Simulation summary

Within DFT-r2SCAN, Lu3S4 in C2/m is found to have a mean atomic volume of 22.4 Å³ per atom.
rhombohedral graphite (C) in R-3m was studied in DFT (LDA), where its mean atomic volume equals 8.6 Å³ per atom. As measured, C (R-3m) has a volume of 8.74 Å³/atom (diffraction).
Ru2CuAl3 in P4/mmm was studied in SevenNet-l3i5 (machine-learned potential), where its mean atomic volume equals 13.5 Å³ per atom.
TaNbSi2C4 in P3m1 (-1.5% biaxial strain in the (10-10) plane) was studied in DFT-PBEsol, where its mean atomic volume equals 11.9 Å³ per atom.
Cu4As in I4/m (-1.2% uniaxial strain along [110]) was studied in DFT-HSE06, where its mean atomic volume equals 12.9 Å³ per atom.
Within PET-OMat-S+D3(BJ) (machine-learned potential), Be2Al2Si2P3N3 in P1 is found to have a mean atomic volume of 12.5 Å³ per atom.
In2Ga4NP4As in P1 was studied in DFT-HSE06, where its mean atomic volume equals 20.6 Å³ per atom.
Within BEEF-vdW, CaTl2GeSe4 in I-42m is found to have a mean atomic volume of 30.3 Å³ per atom.